Computed values

When TaNbO$_5$ (#63) is calculated with PBE, the enthalpy of formation is -2.64 eV atom⁻¹. When ordered InP$_{0.6}$As$_{0.4}$ (#160) (at p = 1.5 GPa) is calculated with PBEsol, the average volume per atom is 25.9 Å³/atom. When FeCoPdAu (#47) is calculated with PBEsol, the DOS within ~0.2 eV of E$_F$ is 0.880 states/eV per atom, the mean Fermi velocity ⟨v$_F$⟩ is 3.035 10⁵ m/s, the spin polarisation of the electronic states near the Fermi level is -66.04 % and the maximum local spin moment is 3.012 Bohr magnetons. We ran PBEsol on Ruddlesden–Popper Ba$_3$Sn$_2$O$_7$ and found that its calculated band gap is 1.93 eV. When Pb$_3$Ga$_5$ (#21) is calculated with PET-MAD-S 1.6 (machine-learned potential), the average volume per atom is 24.0 Å³/atom. We ran PET-MAD-S 1.6 (machine-learned potential) on Sn2GeSi2 (R3m) (+1% biaxial strain in the (0001) plane) and found that its E$_{strained}$ − E$_{unstrained}$ is 1.899 meV per atom and its mean biaxial stress (tension positive) is 1.153 GPa. When HfO$_2$ (#137) (at p = 15 GPa) is calculated with PBE (remark: without LO-TO splitting), the highest optical phonon frequency at Γ is 705 cm^-1. As measured, HfO2 (P21/c) at ambient pressure has a highest zone-centre phonon of 773 cm⁻¹ (Raman scattering). We ran PET-OMat-S (machine-learned potential) on V3NiSi4 (R3) (remark: without LO-TO splitting) and found that its highest optical phonon frequency at Γ is 442 cm^-1. We ran PBE+U on CdCr$_3$Mn$_4$O$_{12}$ (#148) and found that its maximum local spin moment is 3.920 Bohr magnetons. When ordered Ba$_{0.5}$Ca$_{0.5}$RuO$_3$ (#44) (same cell size and shape as BaSrRu$_2$O$_6$) is calculated with LDA, the magnetic moment per atom is 0.30 Bohr magnetons per atom. We ran MACE-MPA-0 (machine-learned potential) on ordered AlP$_{0.5}$As$_{0.5}$ (#156) ((0001) biaxial strain, ε = +2%) and found that its frequency of the lowest Γ-point optical mode (negative values denote imaginary frequencies) is 98.02 cm^-1. We ran PET-MAD-S 1.6+D3(BJ) (machine-learned potential) on ordered GaTe$_{0.25}$Se$_{0.5}$S$_{0.25}$ (#160) and found that its bulk modulus B is 32 GPa.